DFT results

orthorhombic Al2 Mo1 W1 (Pmmm) by optB88-vdW => volume 15.7 Å³/atom
trigonal Pb2 S3 Sr1 (P3̄m1), using the SrPb₂Se₃ cell parameters by HSE06 => theoretical band gap 1.95 eV
orthorhombic Cu1 Nb1 Pt2 (Pmmm) by EV93 => density of states within about 0.2 eV of the Fermi level 0.542 states/eV per atom, mean Fermi velocity 5.303 10⁵ m/s
cubic Hf1 Ti1 Zn2 (Fm3̄m) by WC => volume 16.1 Å³/atom
Sr3Si5 (P-62m) by r2SCAN+D3(BJ) => volume 25.1 Å³/atom
AuBS2 (P21) by LDA => theoretical band gap 0.71 eV
cubic Li1 Na1 Se1 (F4̄3m) by HSE06 => theoretical smallest direct gap 3.519 eV
tetragonal Ag1 I4 Li2 Na1 (I4̄2m), uniaxial strain ∥ [110]: -4.5%, transverse dimensions constant by MACE-MPA-0 (machine-learned potential) => energy relative to the unstrained cell 4.608 meV/atom, uniaxial stress, positive in tension -0.902 GPa
rhombohedral As3 In5 N1 Sb1 (R3m) by PBEsol => bulk modulus 57 GPa
orthorhombic C1 N3 Nb2 V2 (Amm2) by r2SCAN => density of states within about 0.2 eV of the Fermi level 0.511 states/eV per atom
triclinic Ge7 Si4 Sn1 (P1), under biaxial strain of -1.6% in the (001) plane by HISS+SOC => theoretical band gap 0.95 eV
trigonal Ba3 O9 Sc2 W1 (P3̄m1) by r2SCAN+D3(BJ) => hole mass (harmonic mean over directions) 1.217 m_e
trigonal Ag1 In1 Ni2 Sb1 (P3m1), using the CoNi₂InSb cell parameters by PBEsol => resistivity at 300 K 7.6 μΩ cm
orthorhombic Au1 Br3 Rb4 (Cmmm), using the Cs₄AuBr₃ cell parameters by HSE06 (remark: without LO-TO splitting) => highest zone-center phonon 74 cm-1
CoGa2Se4 (I-42m) by r2SCAN (remark: doubtful) => hole mass (harmonic mean over directions) 1.122 m_e
trigonal H2 S1 Se1 Y2 (P3̄m1) by vdW-DF3-opt2 => lowest optical phonon at the zone centre (negative if imaginary) 127.8 cm⁻¹
hexagonal Ni3 Sn1 (P6₃/mmc), under biaxial strain of +1.6% in the (0001) plane by optB88-vdW => theoretical band gap 0.00 eV [expt.: unstrained Ni3 Sn1 (P63/mmc): band gap 0 eV (a metal, no gap)]
rhombohedral Ge1 Pb4 Se3 Te2 (R3m) by r2SCAN => hole mass (harmonic mean over directions) 0.123 m_e
rhombohedral Fe1 Nb2 V3 (R3̄m), under biaxial strain of -3% in the (0001) plane by LDA => density of states within about 0.2 eV of the Fermi level 1.014 states/eV per atom
cubic S2 Zr1 (Fd3̄m) by vdW-DF2 => volume 25.3 Å³/atom
tetragonal Ta3 W5 (P4/mmm) by r2SCAN => formation energy -0.12 eV/atom
tetragonal Ba2 Hf1 S4 (I4/mmm) by r2SCAN+rVV10 => onset of strong absorption (10 per μm) 2.499 eV, reflectance at 589 nm 24.14 %, refractive index at 589 nm 2.930, extinction coefficient at 589 nm 0.075, refractive index at 193 nm 2.140, extinction coefficient at 193 nm 1.366
Pt8NiPd (P4/m), -0.8% biaxial strain in the (001) plane by HSE06 => theoretical band gap 0.00 eV
tetragonal Cd6 Se1 Te5 (P4̄m2) by PBEsol => volume 33.1 Å³/atom